DFT results

* AlMn intermetallic (P4/mmm): DFT (PBE) (remark: not the ground state) D(E) averaged from about 0.4 eV below to about 0.4 eV above E_F 1.315 states/eV per atom, largest atomic spin magnetic moment 1.616 μB; vs lab value: AlMn (τ, P4/mmm): ordered moment = 1.94 μB (for Mn)
* ScRh6C2S2 (Pm), (100) in-plane biaxial strain of +3%, no out-of-plane cell relaxation: PW91 D(E) averaged from about 0.4 eV below to about 0.4 eV above E_F 0.612 states/eV per atom
* Ta4InTe4Se4 (F-43m): DFT-LDA (remark: doubtful) D(E) averaged from about 0.4 eV below to about 0.4 eV above E_F 0.421 states/eV per atom
* Cu2NiO4 (Imma): DFT (PBE) D(E) averaged from about 0.4 eV below to about 0.4 eV above E_F 0.690 states/eV per atom
* tantalum platinum sulfide TaPt4S10 (C2/m), ε_biax = -2% in the (100) plane: GFN1-xTB (tight binding) D(E) averaged from about 0.4 eV below to about 0.4 eV above E_F 0.269 states/eV per atom
* Ba3TaPb2O9 (P4/mmm): DFT (PBEsol) D(E) averaged from about 0.4 eV below to about 0.4 eV above E_F 0.069 states/eV per atom
* YBi2 (Cmce), +5.4% shear strain between [001] and [100]: DFT (PBEsol) D(E) averaged from about 0.4 eV below to about 0.4 eV above E_F 0.441 states/eV per atom, strain energy per atom 1.095 meV per atom, shear stress 0.130 GPa
* bismuth titanium oxide BiTiO3 (R3m): DFT (PBE) D(E) averaged from about 0.4 eV below to about 0.4 eV above E_F 0.556 states/eV per atom
* W12TaMo intermetallic (P-1): r2SCAN meta-GGA D(E) averaged from about 0.4 eV below to about 0.4 eV above E_F 0.388 states/eV per atom
* niobium rhenium cobalt phosphide NbReCo2P2 (Pmn21): DFT-LDA (remark: doubtful: the average over energy may be far from the value at the Fermi level itself, and can even change the other way) D(E) averaged from about 0.4 eV below to about 0.4 eV above E_F 0.706 states/eV per atom
* CeNiPdAl3 (P63/mmc): DFT (PBE) D(E) averaged from about 0.4 eV below to about 0.4 eV above E_F 1.234 states/eV per atom
* scandium nickel antimonide Sc5NiSb3 (P63/mcm): DFT (PBE) D(E) averaged from about 0.4 eV below to about 0.4 eV above E_F 0.932 states/eV per atom
* In2B5AlN8 (P3m1), ε_biax = -2% in the (0001) plane: DFT (PBE) D(E) averaged from about 0.4 eV below to about 0.4 eV above E_F 0.089 states/eV per atom, strain energy per atom 10.75 meV per atom, mean in-plane normal stress in the tension-positive convention -9.744 GPa
* HfWS2Se2 (P3m1): PBE+D3(BJ) D(E) averaged from about 0.4 eV below to about 0.4 eV above E_F 0.186 states/eV per atom
* copper lead oxide Cu5Pb2O6 (P-31m), lattice parameters set to Ag5Pb2O6 values: DFT-LDA (remark: doubtful) D(E) averaged from about 0.4 eV below to about 0.4 eV above E_F 0.692 states/eV per atom
* lithium iron selenide Li2FeSe3 (Cm): DFT (PBEsol) D(E) averaged from about 0.4 eV below to about 0.4 eV above E_F 0.511 states/eV per atom
* HfZrSi2Se8 (Pmm2), pressurized to 7.5 GPa: WC D(E) averaged from about 0.4 eV below to about 0.4 eV above E_F 0.270 states/eV per atom
* rhodium manganese sulfide RhMnS4 (P21/c): PW91 (remark: doubtful) D(E) averaged from about 0.4 eV below to about 0.4 eV above E_F 0.169 states/eV per atom
* copper nickel selenide Cu2NiSe3 (P-6m2), pressurized to 4.5 GPa: DFT (PBE) D(E) averaged from about 0.4 eV below to about 0.4 eV above E_F 0.633 states/eV per atom, near-E_F spin polarization -12.07 %, largest atomic spin magnetic moment 0.351 μB
* tantalum niobium carbide TaNb5C6 (Pmm2): DFT (PBE) D(E) averaged from about 0.4 eV below to about 0.4 eV above E_F 0.726 states/eV per atom
* TaSiCSn (P3m1), pressurized to 20 GPa: SCAN D(E) averaged from about 0.4 eV below to about 0.4 eV above E_F 0.599 states/eV per atom
* Co2FeAl (Cmmm), Cmmm order with 67% unlike pairs: DFT (PBE) D(E) averaged from about 0.4 eV below to about 0.4 eV above E_F 0.441 states/eV per atom, near-E_F spin polarization -0.30 %, largest atomic spin magnetic moment 2.735 μB; vs lab value: CoFe0.5Al0.5 (Pm-3m): ordered moment = 2.68 μB (film, 10 nm, for Fe, 300 K, XMCD sum rules)
* hafnium zirconium titanium nitride Hf3ZrTi2N6 (C2/m): LAK D(E) averaged from about 0.4 eV below to about 0.4 eV above E_F 0.378 states/eV per atom
* platinum cobalt silicide Pt2Co3Si10 (R-3m): r2SCAN meta-GGA D(E) averaged from about 0.4 eV below to about 0.4 eV above E_F 0.217 states/eV per atom